DFT results

Crystal	Symmetry	Case	Functional	Remark	Bulk elastic modulus [GPa]	measured
GaAl2Sb3	P3m1, No. 156	-	PBE+D3(BJ)	-	52	-
Co4NiAl5	P4/m, No. 83	-	SevenNet-0 (machine-learned potential)	-	182	-
ordered AlSe0.5S0.5	P3m1, No. 156	-	PBE+D3(BJ)	-	32	-
Pd3Ni5	P2/m, No. 10	-	MEAM (force field)	-	187	-
TiNiGeSi	Pm, No. 6	-	MACE-MPA-0 (machine-learned potential)	-	115	-
PdNi3Ge2Si2	Pm	-	PET-OMat-S (machine-learned potential)	-	142	-
CuZn6O7	R3m, No. 160	-	MACE-MPA-0 (machine-learned potential)	-	127	-
Os2FeSn	Fm-3m, No. 225	-	GGA-PBEsol	-	247	-
MgB2HfO6	R-3	-	MACE-MPA-0 (machine-learned potential)	-	133	-
B2 CoTi	Pm-3m, No. 221	-	MACE-MPA-0 (machine-learned potential)	-	163	bulk modulus 154 GPa
ferrous selenate	Cmcm, No. 63	-	MACE-MPA-0 (machine-learned potential)	not the ground state; doubtful: it relaxed to a cell whose proportions differ from the given one's by over 8%	73	-
MgCdSn2O6	R3, No. 146	-	SevenNet-0 (machine-learned potential)	-	132	-
Fe2CoPd	P-6m2, No. 187	-	EAM (force field)	-	155	-
MgHg2ZnSe4	Pmm2, No. 25	-	GGA-PBEsol	-	53	-
YIn2GaO6	R3	-	GGA-PBE	-	147	-
ordered AlSb0.25As0.75	Pmm2, No. 25	-	r²SCAN	-	70	-
pyrite-type zinc diselenide	-	-	WC	-	77	-
Au3PdSb	P2/m, No. 10	-	PET-OMat-S (machine-learned potential)	-	75	-
HfN	Fm-3m	on the lattice of TiN	MACE-MPA-0 (machine-learned potential)	-	576	unstrained HfN (rock salt, Fm-3m): bulk modulus 306 GPa
Al4Se3S	P3m1	-	PBE+D3(BJ)	-	32	-
Cu2InAlO4	P2/m, No. 10	-	MACE-MPA-0 (machine-learned potential)	-	139	-
Al2B3N4P	Imm2, No. 44	-	MACE-MPA-0+D3(BJ) (machine-learned potential)	-	214	-
rock salt stannous sulfide	Fm-3m, No. 225	-	r²SCAN+rVV10	-	62	SnS (alpha): bulk modulus 36.6 GPa
wurtzite CdSe	P63mc	-	DFT-LDA	-	58	bulk modulus 53 GPa (wurtzite)
diindium trisulfide	R-3m, No. 166	on the lattice of Sb2S3	PBE+D3(BJ)	-	23	unstrained In2S3 (I41/amd): bulk modulus 57 GPa (powder, 300 K, synchrotron X-ray diffraction in a diamond anvil cell)
Ga4TeSeS2	P3m1	-	rVV10	-	32	-
InP	P63/mmc	-	GGA-PBE	-	71	InP (F-43m): bulk modulus 71 GPa (from measured elastic constants)
NbMo3N4	C2/m, No. 12	-	PET-MAD-S 1.6 (machine-learned potential)	-	286	-
Pb2TiHfO6	P4/mmm, No. 123	-	SevenNet-0 (machine-learned potential)	-	171	-
CsPt2S3	R-3m	-	MACE-MPA-0 (machine-learned potential)	-	34	-
ordered GaTe0.5Se0.5	P3m1, No. 156	-	MACE-MPA-0+D3(BJ) (machine-learned potential)	-	31	-
AgTlSe	Pnma, No. 62	on the lattice of AgTlTe	r²SCAN	-	24	-